Computed values

Within DFT (PBEsol), the (001) surface of B20 PtAl [P213] (9.7 Å film) is found to have an average nearest-neighbor distance of 2.537 Å, a distance between the top and bottom atomic planes of the slab of 8.007 Å and a minimum interatomic distance of 2.494 Å.
Within PBE+D3(BJ), a 2D sheet of PtHfS₂Se₂ [Pm, No. 6] (1L nanosheet) is found to have a cleavage energy of 0.48 J m⁻².
The (11-20) surface of eta-Hf3N2 [R-3m] (9.6 Å film) was studied in rev-vdW-DF2, where its computed Eg equals 0.00 eV.
A (110)-oriented film of sodium iodide (NaI) (≈11 Å thick, Na → Rb substitution at the outermost Na sites) was studied in PBEsol+D3(BJ), where its computed smallest valence-to-conduction band gap at the same k-point equals 3.698 eV.
Within DFT (PBE), the (010) facet of BiZn [Pbca, No. 61] (8.1 Å thin film) is found to have a specific surface energy of 0.11 J m⁻².
Within DFT (PBE), the (010) facet of VTa₂C₃ [Immm, No. 71] (4.4 Å thin film) is found to have a density of states within about 0.2 eV of the Fermi energy of 0.410 states/eV per atom.
Within DFT-LDA, MnCo₂Ti [Fm3̄m, No. 225] is found to have an a of 5.679 Å, a theoretical density of 8.001 g/cc, an average nearest-neighbor distance of 2.459 Å and a minimum interatomic distance of 2.459 Å.
The (010) surface of Ca2SnO4 [Pbam] (14.5 Å film) was studied in DFT (PBE), where its ionization energy equals 5.05 eV.
Within DFT (PBE), the (110) surface of CoAgAl2 [P4/mmm] (6.1 Å film) is found to have a magnetic moment of 0.15 μB/atom.
Within r2SCAN+D3(BJ), a sheet of GeSSe [P3m1] (1 layer) is found to have a cleavage energy of 0.32 J m⁻².
Within rVV10, the (001) facet of palladium (Pd) (21.3 Å thin film) is found to have a work function Φ of 5.40 eV. Experimentally, Pd (fcc, Fm-3m) has a work function of 4.97 eV (photoelectric).
Within optB86b-vdW, ordered InSe₀.₅S₀.₅ [P3̄m1, No. 164] is found to have a computed smallest valence-to-conduction band gap at the same k-point of 0.510 eV.
A (110)-oriented film of cadmium oxide (CdO) (thickness t ≈ 8 Å) was studied in DFT (PBE), where its computed Eg equals 0.00 eV.
Within r2SCAN meta-GGA, Al₂GaIn₃P₆ [P1, No. 1] is found to have a hole effective mass mh* harmonically averaged over directions of 0.265 mₑ and an E_mix (ref. Ga₂AlP₃ and In₂AlP₃, both Imm2) of 7.258 meV atom⁻¹.
A neutral Mo-on-W antisite in NbW2MoSe8 [P-6m2] (36-atom cell) was studied in rev-vdW-DF2, where its density of states within about 0.4 eV of the Fermi energy equals 0.254 states/eV per atom.
The (100) surface of theta-Al2O3 [C2/m] (22.9 Å film) was studied in HSE06@PBE, where its computed smallest valence-to-conduction band gap at the same k-point equals 6.351 eV. In the lab, bulk Al2O3 (α, R-3c) shows a band gap of 8.7 eV (single crystal).
Substitutional Pb on the Ga site in ordered Sc₀.₅Ga₀.₅N [R3̄m, No. 166] (1/7 substitution) was studied in PBE0 (remark: doubtful), where its computed max. energy gap near EF equals 1.671 eV.
Within DFT (PBEsol), a neutral Se vacancy in K2Se [I4/mmm] (under +1.5% of biaxial strain in the (001) plane, 24-atom cell, K-rich) is found to have an E_f of 0.52 eV.
A sheet of ThTe2I2 [C2/m] (1 layer) was studied in HSE06 hybrid DFT, where its ionization energy equals 5.99 eV.
A 2D sheet of ordered ZrS₀.₅Se₁.₅ [Cm, No. 8] (1L nanosheet) was studied in revTPSS (remark: doubtful: it includes the strain energy of another functional's geometry), where its ΔHf equals -1.45 eV atom⁻¹.
Within DFT-LDA, a 2D sheet of beta-gallium(II) sulfide [P6₃/mmc, No. 194] (N = 4 layers) is found to have an electron effective mass m* of 0.49 mₑ.
Within HSE06 hybrid DFT, the (110) surface of chalcopyrite CuAlS2 [I-42d] (9.4 Å film) is found to have a computed smallest valence-to-conduction band gap at the same k-point of 2.878 eV. As measured, bulk CuAlS2 (chalcopyrite, I-42d) has a band gap of 3.5 eV (298 K).
A neutral Mg-on-Zn antisite in Mg2ZnO3 [P-3m1] (24-atom cell) was studied in WC, where its computed max. energy gap near EF equals 3.348 eV and its computed gap between the highest occupied and lowest unoccupied levels equals 3.348 eV.
Within DFT (PBE), the neutral Al vacancy (site 1 of 3) in ordered Al₁.₅Ga₀.₅O₃ [Cm, No. 8] (30-atom supercell) is found to have an average outward movement of the atoms coordinating the defect site of 0.241 Å and a largest displacement of a host atom of 0.397 Å.
Within HSE06@PBE, a (001)-oriented film of zirconium silicate (ZrSiO₄) (≈8 Å thick, O → S substitution at the outermost O sites) is found to have an ionization energy of 6.48 eV.
Within DFT (PBE), the (112̄0) facet of SnCdS₃ [R3̄, No. 148] (9.9 Å thin film) is found to have a specific surface energy of 0.26 J m⁻².
The (112̄0) facet of Al₃NPAs [P3m1, No. 156] (7.3 Å thin film) was studied in WC, where its E_vac − E_CBM equals 3.86 eV.
ZnMg₃Hg₂Se₆ [P1, No. 1] was studied in RPBE, where its electron effective mass m* equals 0.12 mₑ.
α-quartz germanium dioxide was studied in HSE06 hybrid DFT, where its computed Eg equals 5.09 eV. Experimentally, it has a band gap of 6.6 eV (hexagonal, quartz type).
Within DFT-LDA, substitutional S on the As site in Sb₃AsSe₃ [R3m, No. 160] (1/4 substitution) (remark: doubtful) is found to have a cell spin magnetic moment of 0.145 Bohr magnetons and a max. atomic spin moment ms of 0.019 Bohr magnetons.
BeNaRbF₄ [P6₃, No. 173] was studied in PBEsol+D3(BJ), where its V/N equals 15.8 A^3/atom.
A sheet of InSe [R3m] (3 layers) was studied in r2SCAN meta-GGA, where its E_vac − E_CBM equals 4.52 eV. When InSe (layered, R3m) is measured, the electron affinity is 4.45 eV (few layers).